Simulation summary

wurtzite-stannite Cu2CdGeS4, -0.5% biaxial strain in the (010) plane by HSE => maximum first-shell bond length around sulfur 2.554 Å, εzz (z normal to the (010) plane) 0.499 %
C4Cl6Ge2O4Ru (No. 14) by HSE06+D3 => unit-cell edge length a 8.417 Å, unit cell dimension b 10.30 Å, c-axis lattice parameter 11.71 Å, calculated density 2.425 g/cm^3, average nearest-neighbor distance ⟨dNN⟩ 1.665 Å, conventional unit cell angle β 129.6 deg [measured: b = 10.025 Å (X-ray diffraction, on the paper's own axes)]